First-principles data

Q: What does PBEsol+DMFT give for NiSiO3 [R3c]?
A: The largest lasting moment of a d shell in the paramagnet is 1.872 μB and the largest instantaneous moment of a d shell is 1.906 μB.

Task: estimate the r²SCAN result for ordered KInSi0.5Ge1.5O6 [P1].
Answer: density 4.715 g/cm³, mean distance to the nearest neighbour 1.842 Å, lattice constant a 5.574 Å, lattice constant b 6.956 Å, lattice constant c 7.023 Å and mean distance from Ge to its 4 nearest neighbours 1.757 Å

Q: What does GGA-PBEsol give for CsLiSe [P-6m2]?
A: The volume is 30 Å³ per atom.

Q: What does GGA-PBEsol give for Mg2LaHgP3 [P63/mmc] (+1.2% uniaxial strain along [11-20])?
A: The mean transverse strain is -0.371 %.

When ZrSiO4 (zircon, tetragonal, I41/amd) is measured, the highest zone-centre phonon is 1008 cm⁻¹ (Raman spectroscopy).
Task: estimate the GGA-PBEsol result for ZrSiO4 [F-43m] (remark: without LO-TO splitting).
Answer: top optical phonon 1049 cm⁻¹

Task: estimate the r²SCAN result for BaCaGeS4 [P21/m].
Answer: volume 26 Å³ per atom

Task: estimate the HSE result for Ga5PAs4 [R3m].
Answer: energy of formation -0.5 eV per atom

Task: estimate the HSE result for LiCaRuGa3 [R3m] ((0001)-plane biaxial strain: +1.5%).
Answer: density of states within about 0.2 eV of the Fermi level 0.478 states/eV per atom, energy relative to the unstrained cell 3.517 meV/atom and mean in-plane stress, positive in tension 2.027 GPa

Task: estimate the BEEF-vdW result for AlBN2 [Pmn21] ((001)-plane biaxial strain: -0.5%).
Answer: energy relative to the unstrained cell 0.811 meV/atom and mean in-plane stress, positive in tension -2.977 GPa

Q: What does GGA-PBEsol give for B3 AlAs (+1.5% [110] uniaxial strain)?
A: The energy relative to the unstrained cell is 1.641 meV/atom and the uniaxial stress, positive in tension is 1.526 GPa.

Task: estimate the mBJ result for AgMg2GaS4 [I-42m].
Answer: mean electron mass 0.31 electron masses

Task: estimate the r²SCAN+SOC result for BePb4SSe4 [R3m].
Answer: volume 32 Å³ per atom